Calculated properties

| Compound | Symmetry | Case | measured | Method | Remark | Result |
|---|---|---|---|---|---|---|
| rocksalt LiH | - | Ni replacing Li, x_Ni = 12.5% | - | r2SCAN | doubtful | lattice parameter along the a axis 3.925 Å; ΔV_atom/V_atom -4.612 % |
| L11 PtCu | R-3m | - | a = 2.7, c = 12.9 Å (L1_1 (rhombohedral, ordered)); PtCu (hongshiite, R-3m): density = 15.75 g/cm³ | PBE | - | lattice parameter along the a axis 2.744 Å; unit-cell parameter c 12.93 Å; calculated density 15.28 g/cm³; mean distance to the closest neighbouring atom 2.675 Å; shortest nearest-neighbor distance 2.675 Å |
| MnTiO3 | R3c | - | a = 5.205, c = 13.7 Å | PBEsol | - | lattice parameter along the a axis 5.103 Å; unit-cell parameter c 13.82 Å |
| YScO3 | R3c | - | - | PBEsol | - | lattice parameter along the a axis 5.541 Å; unit-cell parameter c 14.29 Å |
| Na3AsSe3 | P213 | Si substituting for As, 1 in 4 | - | PBEsol | - | lattice parameter along the a axis 8.815 Å; mean distance between the dopant and its 3 nearest neighbours 2.292 Å; ΔV_atom/V_atom 0.250 % |
| Cu3Co | Cmcm, no. 63 | Au replacing Cu (next to 2 Co and 10 Cu), x_Au = 4.17% | - | PBEsol | - | lattice parameter along the a axis 7.276 Å; length of lattice vector b 7.079 Å; unit-cell parameter c 3.521 Å; mean distance between the dopant and its 12 nearest neighbours 2.589 Å; ΔV_atom/V_atom 1.885 % |
| Zn6TeS2Se3 | C2, no. 5 | - | - | PBEsol | - | lattice parameter along the a axis 12.55 Å; length of lattice vector b 5.609 Å; unit-cell parameter c 7.947 Å; calculated density 5.135 g/cm³; mean distance to the closest neighbouring atom 2.380 Å; conventional unit-cell parameter β 108.4 deg |
| YSi2NbO8 | I-4, no. 82 | - | - | PBEsol | - | lattice parameter along the a axis 4.734 Å; unit-cell parameter c 10.60 Å |
| MoWS2Te2 | Pm, no. 6 | As replacing S (site 4 of 4), x_As = 25% | - | PBE+D3(BJ) | - | lattice parameter along the a axis 6.274 Å; length of lattice vector b 3.261 Å; unit-cell parameter c 12.65 Å; mean distance between the dopant and its 3 nearest neighbours 2.677 Å; ΔV_atom/V_atom -0.237 % |
| CuCrSe2 | R3m | - | a = 3.676, c = 19.385 Å (powder X-ray diffraction) | LDA | - | lattice parameter along the a axis 3.638 Å; unit-cell parameter c 18.57 Å; calculated density 6.399 g/cm³; mean distance to the closest neighbouring atom 2.358 Å; shortest nearest-neighbor distance 2.286 Å |
| beta-SiC | - | N replacing C, x_N = 3.7% | - | PBEsol | - | lattice parameter along the a axis 4.351 Å; mean distance between the dopant and its 4 nearest neighbours 1.912 Å; ΔV_atom/V_atom -0.528 % |
| GaN | - | - | a = 3.19 Å (300 K) | PBE | - | lattice parameter along the a axis 3.218 Å; unit-cell parameter c 5.242 Å |